Simulation summary

Calculations on Sn4S4TeSe3 [Pm] with r²SCAN+D3(BJ) yield an average volume per atom of 25.6 Å3/atom.

With EAM (force field), we obtain for MgNi3 [P63/mmc, hexagonal] (remark: doubtful: it relaxed to a cell whose proportions differ from the given one's by over 8%) an average volume per atom of 14.9 Å3/atom.

Calculations on Zr4HfTaMo2C8 [C2/m, monoclinic] with SevenNet-0 (machine-learned potential) yield an average volume per atom of 12.1 Å3/atom.

With r2SCAN meta-GGA, we obtain for RbLiCdS2 [C2/m] an average volume per atom of 26.0 Å3/atom.

Calculations on Hg2Mo2NiIr3 [I4mm, tetragonal] with SG4 yield an average volume per atom of 15.3 Å3/atom.

Calculations on Ag4Al3 [R3m, rhombohedral] with r²SCAN+D3(BJ) yield an average volume per atom of 16.2 Å3/atom.

With PET-OMat-S (machine-learned potential), we obtain for Ti4TaMn [C2/m, monoclinic] an average volume per atom of 16.0 Å3/atom.

Calculations on La4Pd4ZnSn3 [Pm] with HSE06 hybrid DFT yield an average volume per atom of 23.9 Å3/atom.

Calculations on Ti6Ta2Mo [P-3, trigonal] with r2SCAN meta-GGA yield an average volume per atom of 17.1 Å3/atom.

With DFT (PBEsol), we obtain for L10 VIr an average volume per atom of 13.5 Å3/atom. In the lab, it shows a volume of 13.79 Å³/atom (diffraction).

Calculations on Pt5Ga3 [Pbam, orthorhombic] with HSE06 hybrid DFT yield an average volume per atom of 14.8 Å3/atom. In the lab, Pt5Ga3 (Cmmm) shows a volume of 14.74 Å³/atom (diffraction).

Calculations on Co2PtAl4 [C2/m, monoclinic] with DFT (PBEsol) yield an average volume per atom of 13.4 Å3/atom.